Computed values

GGA-PBEsol predicts that the (101) tetragonal Hg2SiTe4 surface [I-42m] (11.1 Å thick) has an electron affinity (EA) of 3.97 eV.

rVV10 gives ZrPtS3Te [P3m1] a DOS near EF (about ±0.4 eV) of 0.275 states/eV per atom, a polycrystalline shear modulus in the Voigt-Reuss-Hill approximation of 23.32 GPa, a Young's modulus (Voigt–Reuss–Hill average) of 58.63 GPa, an elastic constant C11 of 122.2 GPa, an elastic constant C12 of 33.07 GPa and an elastic constant C13 of 18.33 GPa.

GGA-PBEsol gives the (101) tetragonal Mn2Fe2Co3 surface [I4/mmm] (8.2 Å thick) (remark: doubtful) a work function Φ of 4.23 eV.

HISS+SOC predicts that a (11-20) film of MgIr2Zn6 (approximately 7 Å in thickness, {10-10}-oriented in the parent hexagonal frame, cadmium in place of the outermost zinc) has a DOS near EF (about ±0.2 eV) of 0.343 states/eV per atom.

HSE12 predicts that a sheet of monoclinic Ge2SSe [P21/c] (2-layer) has a calculated bandgap energy of 2.09 eV. Experiment gives bulk Ge2SSe (alloy, Pnma) a band gap of 1.38 eV (polarised absorption and photoreflectance).

HSE gives rhombohedral Sc2SbS [R3m] a calculated bandgap energy of 0.00 eV.

WC gives brownmillerite barium indium oxide a calculated largest Eg near the Fermi energy of 0.992 eV and a calculated E_gap (HOMO-LUMO) of 0.992 eV. Experiment gives Ba2In2O5 (Ima2) an optical gap of 2.94 eV (at an unstated temperature, by diffuse reflectance spectroscopy, on a polycrystal).

AM05 predicts that TiTaC [R3m] has a DOS near EF (about ±0.4 eV) of 0.671 states/eV per atom.

r²SCAN gives a nickel substitutional on rhodium in rhombohedral AcRhH6 [R-3m] (1 of 4 replaced) (remark: doubtful: the moment doesn't fit the electron count, so bands are partly filled on this k-mesh) a calculated largest Eg near the Fermi energy of 1.961 eV and a calculated E_gap (HOMO-LUMO) of 0.000 eV.

r²SCAN predicts that the (010) surface of TaV4Ga3 [Immm] (10.3 Å film) has a DOS near EF (about ±0.2 eV) of 0.833 states/eV per atom.

GGA-PBEsol predicts that a neutral Zn-on-Mg antisite (site 1 of 2) in Mg2SnZnO4 [Pm] (32-atom cell) has a calculated largest Eg near the Fermi energy of 1.257 eV and a calculated E_gap (HOMO-LUMO) of 1.257 eV.

LDA predicts that the (010) surface of Pb4SnSe4Te [Cm] (6.5 Å film) has an ionisation energy of 4.75 eV.